Calculated properties

* Ga5Al2N7 (space group R3m, #160): HSE06 lattice parameter along the a axis 3.154 Å, lattice parameter c 54.08 Å
* SrCa2Al (space group P4/mmm, #123): r2SCAN lattice parameter along the a axis 3.834 Å, lattice parameter c 10.06 Å, theoretical density 2.187 g/cm³, avg. NN distance rNN 3.404 Å, minimum nearest-neighbour distance 3.260 Å
* LaRh2CoB (space group P4/mmm, #123): PBEsol lattice parameter along the a axis 4.212 Å, lattice parameter c 4.052 Å
* Hf6TiN7 (space group R-3m, #166), substitutional selenium on the nitrogen site (site 1 of 4), Se doping level: 4.76%: r2SCAN lattice parameter along the a axis 3.213 Å, lattice parameter c 54.92 Å, average nearest-neighbor distance at the 6-coordinate dopant site 2.536 Å, relative change in mean atomic volume 3.315 %
* MnFe2Al (space group I4/mmm, #139), substitutional gallium on the aluminum site, 1/8 substitution: PBEsol lattice parameter along the a axis 3.960 Å, lattice parameter c 5.590 Å, average nearest-neighbor distance at the 8-coordinate dopant site 2.427 Å, relative change in mean atomic volume 0.069 %
* RhCu2 (space group P-3m1), Co substituting for Rh, 1 in 9: r2SCAN lattice parameter along the a axis 2.603 Å, lattice parameter c 6.294 Å, average nearest-neighbor distance at the 12-coordinate dopant site 2.596 Å, relative change in mean atomic volume -0.795 %
* NbV2Ga2 (space group P4/mbm, #127): r2SCAN lattice parameter along the a axis 6.780 Å, lattice parameter c 3.239 Å
* HfPdSi (space group Pnma): r2SCAN lattice parameter along the a axis 6.563 Å, unit-cell parameter b 3.870 Å, lattice parameter c 7.554 Å; vs measured: a = 6.57, b = 3.874, c = 7.565 Å (diffraction, on the paper's own axes)